First-principles data

Cd5Se3Te2 in R3m, -0.75% uniaxial strain parallel to [0001] | bond-order (force field) | volume per atom 29.9 Å^3/atom
NbV2SiC4 in P3m1 | DFT (LDA) | volume per atom 11.5 Å^3/atom
wurtzite BeO in P63mc, at a pressure of 6 GPa | PBEsol+D3 | volume per atom 6.7 Å^3/atom; vs lab value: BeO (P63mc) at ambient pressure: volume = 6.90 Å³/atom (diffraction)
Pt2InGa in P4/mmm | MACE-MPA-0 (machine-learned potential) | volume per atom 16.6 Å^3/atom